Computed values

Within mBEEF, TiAl4 (No. 87) is found to have a computed band gap of 0.0 eV.
silver aluminium diselenide (AgAlSe2) (No. 33) (lattice parameters set to AgAlS2 values) was studied in DD-RSH-CAM (remark: doubtful: a control may not isolate what it is meant to, or may not be quite as described), where its computed band gap equals 3.4 eV. In the lab, unstrained AgAlSe2 (chalcopyrite, I-42d) shows a band gap of 2.55 eV.
Within r2SCAN+rVV10+SOC, In7GaP5Sb3 (No. 160) (remark: doubtful: so small a gap may close between the k-points) is found to have a computed band gap of 0.0 eV.
KAlSiO4 (I-4) (-1.5% biaxial strain in the (001) plane, other dimensions held) was studied in r2SCAN0, where its computed band gap equals 7.6 eV.
Within SCAN, WMoP2Sb2 (No. 8) (+1.2% (001) biaxial strain) is found to have a computed band gap of 0.0 eV.
Within DFT (r2SCAN), NbV2Pb6 (No. 21) is found to have a computed band gap of 0.0 eV.
Within DFT (LDA), rosiaite-type nickel(II) antimonate (under an applied pressure of 1.5 GPa) is found to have a computed band gap of 0.6 eV. As measured, NiSb2O6 (tetragonal trirutile, P42/mnm) has a band gap of 3.2 eV (powder, nanostructure, UV-vis absorption).
C10H8N2 (No. 14) was studied in HSE06+D3(BJ), where its computed band gap equals 4.1 eV.
Within hybrid DFT (HSE06), Cd2Be2SSe3 (No. 156) is found to have a computed band gap of 2.2 eV.
MgHF (I41md) was studied in DFT (LDA), where its computed band gap equals 4.8 eV.
Nb4W2CoNi (No. 166) (-1% (0001) biaxial strain) was studied in optPBE-vdW, where its computed band gap equals 0.0 eV.
Within HSE12, GeSnC (I41md) is found to have a computed band gap of 0.0 eV.
Within hybrid DFT (HSE06), Na2Ta2Se3S (No. 156) is found to have a computed band gap of 0.9 eV.
Within HSEsol, BaSc2Te4O12 (P-1) is found to have a computed band gap of 4.8 eV.
C26H18Se2 (P-1) (at 2 GPa) was studied in DFT (LDA), where its computed band gap equals 1.8 eV.
Na4ZnP2 (No. 166) was studied in DFT (PBEsol), where its computed band gap equals 0.9 eV.
C11H15AgCl2N2O2 (No. 1) was studied in HSE06+D3(BJ), where its computed band gap equals 1.7 eV.
Within HSEsol, TiCoCuZn (No. 216) is found to have a computed band gap of 0.0 eV.
Within hybrid DFT (HSE06), Rb2LiCrI6 (No. 164) is found to have a computed band gap of 1.9 eV.
Within LC-ωPBE, alpha-SnS (Pnma) (+1.6% biaxial strain in the (001) plane, other dimensions held) is found to have a computed band gap of 5.7 eV. Experiment gives unstrained SnS (Pnma) a band gap of 1.01 eV (powder, diffuse reflectance spectroscopy).
Within MGGAC, C8H6Se2 (No. 14) (under an applied pressure of 4 GPa) is found to have a computed band gap of 2.5 eV.
Within DFT (r2SCAN), La2Ni2SnSiAs2 (No. 99) (-0.5% (001) biaxial strain) is found to have a computed band gap of 0.0 eV.
Within hybrid DFT (HSE06), Cr2Mo5 (No. 12) is found to have a computed band gap of 0.0 eV.
Within SCAN+rVV10, RhSeSO8 (No. 8) is found to have a computed band gap of 0.0 eV.